Experimentally, bulk PbS0.5Se0.5 (alloy, Fm-3m) has a band gap of 0.33 eV (300 K). According to HSEsol, the (101) surface of Pb2SSe (space group I41/amd) (10.7 Å film) has a calculated bandgap of 1.5 eV.

At the PBEsol level, the Pt3Ag (11-20) surface (space group R-3m) (5.5 Å film) shows a calculated bandgap of 0.0 eV.